We ran r²SCAN on Y5MnSi3 (space group Pbcm) and found that its atomic volume is 23 Å³ per atom.
When Mn3CuAl3Si (space group Amm2) is calculated with r²SCAN, the atomic volume is 13 Å³ per atom.
When SiAsH (space group P3m1) is calculated with r²SCAN, the atomic volume is 21 Å³ per atom.
When NiCu4Zn (space group Pmma) is calculated with r²SCAN, the atomic volume is 12 Å³ per atom.
We ran r²SCAN on TiNb13ReB30 (space group P-6m2) and found that its atomic volume is 9 Å³ per atom.
When Pb2Si23O47(O2) (space group P1) is calculated with r²SCAN, the atomic volume is 15 Å³ per atom.
When LaReO4(CO3) (space group Iba2) is calculated with r2SCAN+rVV10, the atomic volume is 16 Å³ per atom.
When Fe6CoAu2 (space group P4/nmm) is calculated with r²SCAN, the atomic volume is 13 Å³ per atom.
We ran r²SCAN on TaCN3 (space group R-3c) and found that its atomic volume is 10 Å³ per atom.
When InAlN2 (space group Pmc2_1) is calculated with r²SCAN, the atomic volume is 13 Å³ per atom.
When Al7TiTa16O48 (space group Fmmm) is calculated with r²SCAN, the atomic volume is 11 Å³ per atom.
When TaMn2Co3Sb3 (space group Imm2) is calculated with r²SCAN, the atomic volume is 17 Å³ per atom.
When Sb2TeSe2 (space group Pnma) is calculated with r2SCAN+rVV10, the atomic volume is 29 Å³ per atom. As measured, Sb2TeSe2 (R3m) has a volume of 28.79 Å³/atom (diffraction).
We ran HSE on Cs2ZrO3 (space group Cmcm) and found that its atomic volume is 22 Å³ per atom.
When Cd(SH)Cl (space group P6_3mc) is calculated with r2SCAN+rVV10, the atomic volume is 20 Å³ per atom.
When 1T-palladium ditelluride is calculated with r²SCAN, the atomic volume is 25 Å³ per atom. Experiment gives it a volume of 23.90 Å³/atom (113 K, diffraction).